Relaxed structures from a DFT study of Zr on Nb's site in LiNbO3 (R3c)

They can include metastable forms and reference structures, such as a clean host or a free molecule. Learned potentials proposed many of the starting structures, and made any amorphous part.

A periodic cell (Li38Nb37O114Zr, charge +1), relaxed in r2SCAN:
190
Lattice="7.7065 10.3818 4.6279 12.8441 -1.4831 -4.6279 -5.1376 11.8649 -4.6279" pbc="T T T"
O 8.432 8.907 -7.686
O 6.107 10.502 -7.671
O 8.567 11.734 -7.615
Li 7.718 13.468 -7.099
Li 5.123 8.882 -7.045
Li 10.313 8.891 -6.908
Zr 7.73 10.251 -6.275
Nb 2.524 10.373 -6.261
Nb 10.276 5.942 -6.22
Nb 10.239 14.79 -6.226
O 12.165 3.023 -5.357
O 9.288 4.573 -5.352
O 6.8 5.732 -5.364
O 11.962 5.758 -5.359
O 4.382 7.407 -5.373
O 6.667 8.799 -5.436
O 1.546 9.008 -5.371
O 4.212 10.157 -5.406
O 1.878 11.909 -5.35
O 9.191 13.395 -5.383
O 4.102 13.467 -5.392
O 6.805 14.478 -5.373
O 11.919 14.626 -5.353
O 11.835 17.908 -5.381
O 9.606 7.462 -5.34
O 11.904 9 -5.35
O -0.91 10.212 -5.35
O 9.479 10.171 -5.323
O 12.159 11.914 -5.349
O 9.559 16.321 -5.342
O 6.698 11.391 -4.65
Li 4.842 11.839 -4.686
Li 12.818 16.305 -4.662
Li 10.285 2.965 -4.632
Li 2.51 7.401 -4.623
Li 7.74 7.373 -4.612
Li 12.861 7.417 -4.612
Li 10.259 11.838 -4.612
Li -0.019 11.872 -4.614
Li 7.676 16.306 -4.626
Nb 5.127 8.72 -4.139
Nb 10.253 -0.014 -3.929
Nb 7.699 4.437 -3.921
Nb 12.858 4.478 -3.945
Nb -0.003 8.918 -3.913
Nb 10.277 8.948 -3.921
Nb -2.608 13.333 -3.892
Nb 12.824 13.298 -3.944
Nb 2.54 13.373 -3.927
Nb 10.255 17.79 -3.938
Nb 15.406 17.758 -3.937
Nb 7.719 13.387 -3.843
O 6.142 10.622 -3.496
O 8.578 -0.176 -3.054
O 10.968 1.521 -3.053
O 8.711 3.076 -3.053
O 13.869 3.106 -3.078
O 3.267 5.999 -3.054
O 13.552 5.997 -3.059
O 11.308 7.543 -3.065
O 1.014 7.56 -3.059
O 16.111 10.449 -3.059
O 0.697 10.46 -3.051
O 3.615 11.991 -3.097
O 13.537 14.874 -3.059
O 6.159 16.44 -3.053
O 11.264 16.423 -3.062
O 13.726 17.594 -3.068
O 10.941 19.327 -3.069
O 5.82 1.535 -3.027
O 3.564 3.091 -3.03
O 6.032 4.265 -3.041
O 11.2 4.257 -3.03
O 8.378 5.986 -3.049
O 6.129 7.57 -3.022
O -1.671 8.726 -3.029
O 3.534 8.749 -3.047
O 8.627 8.711 -3.024
O 13.784 8.73 -3.046
O 10.993 10.447 -3.005
O -1.58 11.986 -3.035
O 8.744 12.011 -3.014
O 13.841 11.98 -3.047
O 0.887 13.18 -3.039
O 11.178 13.18 -3.027
O 16.311 13.184 -3.035
O -1.899 14.872 -3.033
O 3.26 14.885 -3.037
O 8.418 14.892 -3.006
O 0.998 16.428 -3.042
O 16.412 16.418 -3.045
O 3.472 17.605 -3.046
O 8.595 17.614 -3.029
O 6.042 13.291 -2.949
Li 7.698 1.48 -2.308
Li 5.146 5.927 -2.278
Li 10.291 5.945 -2.329
Li 15.417 5.935 -2.314
Li 0.029 5.954 -2.297
Li 2.626 10.388 -2.34
Li 7.798 10.388 -2.29
Li 12.868 10.372 -2.292
Li -0.016 14.835 -2.308
Li 10.284 14.84 -2.275
Li 15.433 14.811 -2.303
Li 5.136 14.913 -2.283
Li 7.691 19.283 -2.307
Nb 12.868 16.213 -1.681
Nb -0.006 2.962 -1.603
Nb 5.116 2.957 -1.594
Nb 10.259 2.951 -1.627
Nb 2.602 7.442 -1.627
Nb 7.709 7.413 -1.6
Nb 12.822 7.422 -1.629
Nb 17.976 7.405 -1.619
Nb 0.014 11.843 -1.604
Nb 10.29 11.871 -1.583
Nb 15.422 11.854 -1.606
Nb 5.125 11.974 -1.617
Nb 2.568 16.302 -1.608
Nb 7.696 16.347 -1.577
Nb 5.122 20.77 -1.602
O 1.591 6.082 -0.75
O 14.512 7.206 -0.751
O 1.907 8.979 -0.754
O 7.021 8.974 -0.757
O 4.194 10.514 -0.816
O 6.813 11.673 -0.782
O 1.864 0.057 -0.709
O 4.131 1.608 -0.712
O 1.669 2.776 -0.724
O 6.811 2.788 -0.721
O 4.453 4.506 -0.721
O 9.618 4.485 -0.725
O 6.719 6.053 -0.725
O 11.853 6.05 -0.739
O 4.255 7.228 -0.721
O 9.388 7.228 -0.728
O 17.289 8.95 -0.743
O 12.166 8.962 -0.732
O 9.295 10.504 -0.728
O 14.424 10.503 -0.73
O 19.553 10.495 -0.738
O 1.701 11.709 -0.743
O 11.973 11.703 -0.711
O 17.098 11.69 -0.739
O 4.423 13.412 -0.688
O 9.6 13.414 -0.71
O 14.733 13.401 -0.731
O 1.574 14.949 -0.73
O 11.852 14.935 -0.74
O 6.708 14.969 -0.716
O 4.246 16.132 -0.723
O 9.376 16.135 -0.716
O 1.879 17.846 -0.737
O 7 17.869 -0.71
O 4.135 19.391 -0.746
O 1.665 20.577 -0.724
Li 2.56 4.454 0.006
Li 7.709 4.46 0.008
Li 5.144 8.907 -0.026
Li 10.274 8.899 0.011
Li 15.395 8.875 -0.023
Li 7.702 13.349 0.008
Li 12.856 13.342 0.031
Li 2.555 13.357 0.043
Li 5.129 17.811 0.019
Nb 5.128 5.927 0.722
Nb 10.283 5.942 0.706
Nb 2.591 10.388 0.679
Nb 7.695 10.39 0.696
Nb 12.832 10.39 0.708
Nb 10.268 14.834 0.722
Nb 5.15 14.866 0.74
O 3.587 9.022 1.545
O 3.47 5.735 1.62
O 5.833 7.466 1.586
O 10.957 7.478 1.587
O 8.693 9.03 1.576
O 13.822 9.005 1.567
O 6.031 10.207 1.579
O 11.162 10.209 1.593
O 8.381 11.936 1.565
O 6.132 13.475 1.579
O 8.606 14.665 1.6
O 5.85 16.387 1.6
Li 7.715 7.414 2.309
Li 5.143 11.865 2.314
Li 10.263 11.872 2.332
Li 7.671 10.374 4.598

A periodic cell (Li16Nb15O48Zr, charge +2, atomic moments summing to 0.9 μB), relaxed in r2SCAN with forces of up to 0.99 eV/Å left:
80
Lattice="-5.1376 -8.8986 0 -10.2753 0 0 -5.1376 -2.9662 -9.2559" pbc="T T T"
Nb -15.435 -5.976 -8.571
Nb -10.278 -5.894 -8.563
Nb -18.021 -10.371 -8.529
Nb -12.877 -10.349 -8.55
O -14.537 -10.551 -7.652
O -12.153 -8.836 -7.672
O -14.406 -7.306 -7.689
O -9.255 -7.276 -7.709
O -14.628 -4.452 -7.699
O -9.602 -4.367 -7.694
O -11.874 -2.838 -7.685
O -6.726 -2.804 -7.652
O -9.398 -10.487 -7.604
O -17.268 -8.841 -7.643
O -11.921 -6.131 -7.638
O -6.794 -6.135 -7.638
Li -10.29 -8.783 -7.096
Li -7.711 -4.433 -7.095
Li -15.38 -8.91 -6.936
Li -12.765 -4.489 -6.926
Zr -5.088 -3.178 -6.359
Nb -7.727 -7.559 -6.291
Nb -12.875 -7.411 -6.253
Nb -10.315 -2.952 -6.242
O -8.792 -8.859 -5.382
O -13.919 -8.763 -5.396
O -11.202 -7.815 -5.351
O -8.566 -6.007 -5.355
O -6.226 -4.527 -5.434
O -11.281 -4.342 -5.386
O -8.623 -3.179 -5.365
O -16.108 -10.331 -5.325
O -16.383 -7.601 -5.304
O -13.495 -5.9 -5.332
O -13.689 -3.133 -5.278
Li -13.189 -10.365 -4.704
Li -10.45 -5.978 -4.668
Li -15.388 -5.943 -4.607
Li -2.583 -1.494 -4.581
O -6.092 -2.037 -4.53
Nb -7.79 -4.726 -4.183
Nb -15.429 -8.857 -3.912
Nb -12.835 -4.367 -3.918
Nb -10.24 -8.797 -3.802
O -6.702 -2.723 -3.502
O -11.774 -5.78 -3.084
O -9.19 -1.348 -3.085
O -6.798 -9.064 -3.009
O -14.732 -7.34 -3.036
O -9.521 -7.312 -3.004
O -6.718 -5.769 -3.03
O -9.297 -4.559 -3.014
O -4.227 -4.618 -3.027
O -12.118 -2.891 -2.983
O -4.111 -1.319 -3.014
O -11.923 -8.973 -2.935
Li -10.198 -2.944 -2.352
Li -12.828 -7.28 -2.329
Li -7.668 -7.386 -2.219
Li -4.967 -2.94 -2.2
Nb -10.288 -5.875 -1.608
Nb -5.146 -5.899 -1.599
Nb -2.534 -1.45 -1.576
Nb -7.752 -1.348 -1.563
O -5.83 -4.346 -0.755
O -8.657 -2.826 -0.805
O -6.048 -1.667 -0.771
O -13.608 -8.809 -0.658
O -8.392 -8.819 -0.715
O -6.146 -7.262 -0.732
O -11.29 -7.229 -0.722
O -13.75 -6.103 -0.706
O -8.615 -6.092 -0.715
O -10.978 -4.338 -0.729
O -3.554 -2.819 -0.729
O -11.145 -1.617 -0.675
Li -10.285 -8.857 -0.011
Li -5.216 -8.845 -0.021
Li -7.702 -4.429 -0.046
Li -2.607 -4.421 -0.041

A periodic cell (Li16Nb15O48Zr, charge +1), relaxed in HSE06 with forces of up to 0.21 eV/Å left:
80
Lattice="-5.1376 -8.8986 0 -10.2753 0 0 -5.1376 -2.9662 -9.2559" pbc="T T T"
Nb -15.428 -5.953 -8.555
Nb -10.291 -5.896 -8.568
Nb -18.022 -10.369 -8.519
Nb -12.877 -10.363 -8.549
O -14.502 -10.576 -7.664
O -12.197 -8.86 -7.674
O -14.394 -7.252 -7.684
O -9.255 -7.213 -7.686
O -6.755 -6.177 -7.654
O -14.717 -4.444 -7.671
O -9.654 -4.386 -7.702
O -11.866 -2.781 -7.669
O -6.728 -2.774 -7.669
O -9.364 -10.514 -7.607
O -17.343 -8.852 -7.625
O -11.886 -6.166 -7.639
Li -10.287 -8.76 -7.132
Li -7.71 -4.448 -7.079
Li -15.395 -8.908 -6.956
Li -12.802 -4.472 -6.922
Nb -7.745 -7.522 -6.254
Zr -5.138 -3.1 -6.275
Nb -12.871 -7.437 -6.245
Nb -10.304 -2.964 -6.24
O -8.797 -8.799 -5.382
O -13.925 -8.727 -5.388
O -11.236 -7.837 -5.35
O -6.205 -4.521 -5.436
O -11.261 -4.308 -5.373
O -8.658 -3.214 -5.397
O -16.053 -10.36 -5.321
O -16.424 -7.651 -5.308
O -8.451 -5.964 -5.32
O -13.435 -5.939 -5.333
O -13.687 -3.203 -5.285
Li -13.148 -10.394 -4.704
Li -15.379 -5.96 -4.637
Li -10.389 -5.954 -4.649
O -6.156 -1.955 -4.624
Li -2.58 -1.507 -4.614
Nb -7.72 -4.621 -4.125
Nb -15.428 -8.87 -3.904
Nb -12.834 -4.375 -3.92
Nb -10.292 -8.85 -3.816
O -6.715 -2.717 -3.507
O -11.753 -5.733 -3.072
O -9.208 -1.294 -3.072
O -6.758 -9.105 -3.003
O -14.786 -7.361 -3.039
O -9.6 -7.361 -3.016
O -6.698 -5.708 -3.018
O -4.159 -4.681 -3.015
O -9.242 -4.597 -3.019
O -12.169 -2.91 -2.986
O -4.098 -1.27 -3.007
O -11.898 -8.965 -2.888
Li -10.205 -2.95 -2.356
Li -7.687 -7.386 -2.257
Li -12.827 -7.268 -2.341
Li -5.031 -2.951 -2.325
Nb -10.289 -5.887 -1.612
Nb -5.144 -5.907 -1.598
Nb -2.552 -1.46 -1.576
Nb -7.733 -1.363 -1.584
O -8.669 -2.776 -0.803
O -13.541 -8.844 -0.651
O -8.343 -8.839 -0.711
O -11.296 -7.175 -0.706
O -6.148 -7.22 -0.733
O -13.787 -6.137 -0.697
O -8.648 -6.138 -0.724
O -10.908 -4.361 -0.727
O -5.78 -4.378 -0.744
O -3.571 -2.78 -0.731
O -11.199 -1.666 -0.675
O -6.092 -1.694 -0.744
Li -7.711 -4.438 -0.063
Li -10.286 -8.853 -0.022
Li -5.209 -8.865 -0.013
Li -2.591 -4.414 -0.042

A periodic cell (Li16Nb15O48Zr, charge +1), relaxed in DD-RSH-CAM with forces of up to 0.11 eV/Å left:
80
Lattice="-5.1376 -8.8986 0 -10.2753 0 0 -5.1376 -2.9662 -9.2559" pbc="T T T"
Nb -12.878 -10.36 -8.552
Nb -15.431 -5.96 -8.556
Nb -10.292 -5.899 -8.566
Nb -18.022 -10.362 -8.512
O -14.488 -10.592 -7.664
O -12.215 -8.864 -7.674
O -14.385 -7.233 -7.68
O -9.251 -7.195 -7.682
O -6.743 -6.188 -7.656
O -14.74 -4.452 -7.673
O -9.675 -4.389 -7.703
O -11.859 -2.758 -7.667
O -6.726 -2.754 -7.673
O -9.347 -10.522 -7.606
O -17.365 -8.848 -7.619
O -11.871 -6.184 -7.637
Li -10.289 -8.753 -7.147
Li -7.712 -4.444 -7.087
Li -15.391 -8.912 -6.961
Li -12.802 -4.476 -6.923
Nb -7.746 -7.524 -6.251
Zr -5.143 -3.105 -6.277
Nb -12.869 -7.443 -6.245
Nb -10.304 -2.966 -6.24
O -8.798 -8.775 -5.379
O -13.928 -8.714 -5.388
O -6.213 -4.511 -5.431
O -11.269 -4.289 -5.373
O -8.67 -3.231 -5.397
O -16.028 -10.368 -5.32
O -11.249 -7.856 -5.345
O -16.434 -7.671 -5.307
O -8.426 -5.967 -5.309
O -13.41 -5.95 -5.331
O -13.703 -3.224 -5.273
Li -13.15 -10.406 -4.708
Li -15.38 -5.96 -4.642
Li -10.385 -5.94 -4.649
O -6.167 -1.958 -4.62
Li -2.583 -1.513 -4.619
Nb -7.718 -4.619 -4.126
Nb -15.427 -8.875 -3.908
Nb -12.834 -4.375 -3.921
Nb -10.298 -8.848 -3.811
O -6.718 -2.72 -3.523
O -11.741 -5.714 -3.069
O -9.192 -1.273 -3.07
O -6.738 -9.126 -3.001
O -14.809 -7.366 -3.042
O -9.623 -7.363 -3.011
O -6.688 -5.684 -3.02
O -4.142 -4.7 -3.01
O -9.224 -4.609 -3.018
O -12.192 -2.916 -2.988
O -4.097 -1.252 -3.011
O -11.884 -8.972 -2.87
Li -10.198 -2.953 -2.362
Li -7.687 -7.386 -2.258
Li -12.822 -7.262 -2.346
Li -5.033 -2.948 -2.339
Nb -10.288 -5.885 -1.609
Nb -5.145 -5.905 -1.598
Nb -2.553 -1.462 -1.582
Nb -7.738 -1.355 -1.574
O -8.678 -2.752 -0.802
O -8.32 -8.843 -0.713
O -11.301 -7.151 -0.704
O -6.155 -7.202 -0.736
O -13.8 -6.155 -0.698
O -8.66 -6.154 -0.725
O -10.883 -4.363 -0.726
O -5.758 -4.384 -0.739
O -3.582 -2.759 -0.733
O -11.218 -1.681 -0.673
O -6.109 -1.711 -0.739
O -13.526 -8.842 -0.639
Li -7.713 -4.436 -0.072
Li -10.284 -8.851 -0.023
Li -5.216 -8.867 -0.021
Li -2.595 -4.409 -0.047

A periodic cell (Li16Nb15O48Zr, charge +1), relaxed in r2SCAN with forces of up to 0.27 eV/Å left:
80
Lattice="-5.1376 -8.8986 0 -10.2753 0 0 -5.1376 -2.9662 -9.2559" pbc="T T T"
Li -10.345 -11.837 -9.233
Nb -12.875 -10.362 -8.552
Nb -15.424 -5.94 -8.563
Nb -10.292 -5.89 -8.58
Nb -18.018 -10.365 -8.522
O -14.545 -10.553 -7.669
O -12.153 -8.841 -7.683
O -14.406 -7.299 -7.687
O -9.265 -7.256 -7.696
O -11.932 -6.127 -7.651
O -6.799 -6.141 -7.654
O -14.686 -4.427 -7.669
O -9.603 -4.367 -7.711
O -11.875 -2.845 -7.688
O -6.732 -2.813 -7.66
O -9.4 -10.479 -7.603
O -17.289 -8.836 -7.638
Li -10.289 -8.763 -7.099
Li -7.71 -4.439 -7.046
Li -15.395 -8.907 -6.934
Li -12.814 -4.473 -6.904
Nb -7.739 -7.508 -6.261
Nb -12.871 -7.425 -6.255
Zr -5.124 -3.07 -6.253
Nb -10.319 -2.965 -6.246
O -13.909 -8.77 -5.396
O -8.782 -8.846 -5.384
O -11.193 -7.807 -5.367
O -6.192 -4.528 -5.422
O -11.252 -4.366 -5.385
O -8.63 -3.184 -5.392
O -16.111 -10.337 -5.339
O -16.369 -7.605 -5.317
O -13.486 -5.913 -5.331
O -8.483 -5.949 -5.335
O -13.65 -3.163 -5.307
Li -13.14 -10.4 -4.69
Li -15.383 -5.95 -4.607
Li -10.375 -5.965 -4.628
O -6.16 -1.951 -4.621
Li -2.583 -1.501 -4.59
Nb -7.726 -4.601 -4.114
Nb -15.433 -8.873 -3.916
Nb -12.829 -4.373 -3.93
Nb -10.273 -8.854 -3.827
O -6.718 -2.719 -3.476
O -11.766 -5.783 -3.082
O -9.221 -1.351 -3.084
O -6.805 -9.06 -3.019
O -14.737 -7.354 -3.034
O -9.552 -7.35 -3.013
O -6.711 -5.762 -3.021
O -9.285 -4.575 -3.016
O -4.203 -4.646 -3.025
O -12.114 -2.894 -2.999
O -4.102 -1.336 -3.021
O -11.938 -8.944 -2.918
Li -12.827 -7.275 -2.318
Li -10.202 -2.958 -2.324
Li -5.039 -2.952 -2.309
Li -7.688 -7.386 -2.231
Nb -10.286 -5.885 -1.611
Nb -5.147 -5.91 -1.598
Nb -2.548 -1.467 -1.59
Nb -7.744 -1.369 -1.603
O -5.835 -4.357 -0.759
O -8.66 -2.824 -0.798
O -6.05 -1.663 -0.77
O -13.593 -8.83 -0.659
O -8.392 -8.832 -0.724
O -6.133 -7.279 -0.732
O -11.29 -7.235 -0.712
O -13.747 -6.107 -0.704
O -8.605 -6.108 -0.731
O -10.96 -4.354 -0.736
O -3.56 -2.834 -0.739
O -11.153 -1.63 -0.685
Li -10.286 -8.861 -0.004
Li -7.715 -4.437 -0.041
Li -2.586 -4.418 -0.013
